formula & space group & system & functional & remark & result & measured \\
\hline
monoclinic Sr₃OTe₂ & C2/c & - & r2SCAN & - & net spin moment 0.0 μB per atom & - \\
A15 Mo3Os & Pm-3n & (100) surface, sites: 1 & RPA, on RPBE's structures & - & E_ads^RPA(OH) -1.55 eV & - \\
Heusler ScPd₂In & Fm3̄m & - & r2SCAN & - & crystallographic density Dx 8.88 g/cm^3; ΔE vs. competing phases -49 meV/atom; atomization energy per atom 4.54 eV per atom; N(EF) 0.48 per eV per atom & - \\
hexagonal NdAg₂Zn₃(0001) slab & P6/mmm & - & RPBE & - & RPBE molecular adsorption energy of H₂O -0.41 eV & - \\
cubic MnSc₂O₄ & Fd3̄m & - & HSE06 & - & average volume per atom 12 Å³ per atom & - \\
orthorhombic Ba₄AgAuO₆ & Cmcm & - & r2SCAN & - & ion-clamped dielectric constant 4.96; lowest optical phonon frequency at Γ 51 cm-1; maximum phonon frequency ω_max at Γ (with NAC) 607 cm-1 & - \\
tetragonal AgZn₂InTe₄(102) slab & I4̄ & - & r2SCAN & may be polar & surface formation energy 0.4 J/m2 & - \\
orthorhombic LiZr₂N₃ & Immm & - & HSE06 & - & calculated electronic band gap 1.6 eV & - \\
tetragonal AgPN₂ & I4̄2d & - & HSE06 & - & calculated electronic band gap 3.4 eV & - \\
orthorhombic zinc germanium dinitride & - & - & DD-RSH-CAM & - & calculated band gap energy Eg from DD-RSH-CAM 3.81 eV & band gap 3.2 eV (powder, diffuse reflectance at room temperature) \\
orthorhombic Zr₂Zn₃Ga & Fmmm & - & RPBE & - & RPBE ΔE_ads(*C) 1.46 eV & - \\
cubic LiThCu₄ & F4̄3m & - & derived from r²SCAN, and from the RPA on the lowest face (on RPBE's orbitals, with r²SCAN's relaxation) & - & Gb/γs with b the interatomic spacing and γs from the RPA 6.8 & - \\
hexagonal molybdenum digermanide & P6₂22 & - & r2SCAN & - & net spin moment 0.0 μB per atom & - \\
orthorhombic Hf₃TaGa₂ & Fmm2 & - & r2SCAN & - & shear modulus of elasticity 89 GPa; modulus of elasticity 221 GPa & - \\
triclinic Tl₃SiTe₃(101) slab & P1̄ & - & r²SCAN+rVV10 & - & surface formation energy 0.3 J/m2 & - \\
monoclinic HfTi₅N₆ & C2/m & - & r²SCAN+rVV10 & - & net spin moment 0.0 μB per atom & - \\
Ba2S3 & I41md & (100) surface & the study of adsorption in HSE06 (starting from r²SCAN+rVV10's structures) & at this coverage & hydrogen adsorption energy calculated with the HSE06 hybrid functional 0.76 eV & - \\
NiPtF6 & R-3 & - & HSE06 & - & calculated electronic band gap 4.3 eV & - \\
Ba2PbO3 & P21/c & - & r2SCAN & - & calculated electronic band gap 3.0 eV & - \\
orthorhombic Li₄Pr₃Ge₄(121) slab & Immm & - & r2SCAN & on (121), O next to Li and Pr, H to Ge and Pr & r²SCAN co-adsorption energy of adjacent H₂O fragments -2.35 eV & - \\
hexagonal Ga₄Se₃S & P6̄m2 & - & HSE06+D3 & - & E_form -0.7 eV per atom & - \\
α-mercuric sulfide & - & - & r²SCAN+D4 & - & crystallographic density Dx 7.92 g/cm^3; ΔE vs. competing phases -152 meV/atom & density 8.17 g/cm³ (α (red)) \\
orthorhombic Nb₇Sn & Fmmm & - & r2SCAN & - & average volume per atom 19 Å³ per atom & - \\
orthorhombic Nb₃V₅ & Cmmm & - & r2SCAN & - & crystallographic density Dx 7.31 g/cm^3; ΔE vs. competing phases 86 meV/atom; atomization energy per atom 5.30 eV per atom; N(EF) 1.22 per eV per atom & - \\